vdW-DF3-opt2 gives orthorhombic chromium monoarsenide a heat of formation of -0.2 eV/atom.

HSEsol predicts that Heusler Ru2MnGa (remark: in its own antiferromagnetic order) has a magnetization M of 0.0 Bohr magnetons per atom.

DFT (PBEsol) predicts that tetragonal SrFe2As2 (strontium iron arsenide) (space group I4/mmm, no. 139) (remark: the same as without the splitting, since it is a metal in PBEsol) has a frequency of the highest optical mode at Γ with LO–TO splitting of 328 cm^-1.

B3LYP gives rhombohedral tetracesium lead hexabromide a frequency of the highest optical mode at Γ with LO–TO splitting of 117 cm^-1.

In the lab, PbBiO2Cl (Cmcm) shows an optical gap of 2.45 eV (at an unstated temperature, by diffuse reflectance, on a powder). r2SCANh predicts that PbBiO2Cl (space group Cmcm) has a theoretical smallest direct gap of 3.21 eV.

Experimentally, In4Te3 (Pnnm) has a = 12.756, b = 15.63, c = 4.441 Å (diffraction, on the paper's own axes). DFT (r2SCAN) predicts that orthorhombic In4Te3 (tetraindium tritelluride) (space group Pnnm, no. 58) has a unit cell dimension a of 12.963 Å and a b-axis lattice constant of 16.065 Å.

BLYP gives CsInCl3 (space group I4/m) a unit cell dimension a of 8.018 Å and a c-axis lattice parameter of 11.576 Å.

As measured, FeSO4 (orthorhombic, Cmcm) has an ordered moment of 4.1 μB (for Fe, 4.2 K). DFT (PBE) gives orthorhombic FeSO4 (ferrous sulphate) (space group Pnma, no. 62) a spin magnetic moment μ_S on the iron atom of 3.30 Bohr magnetons.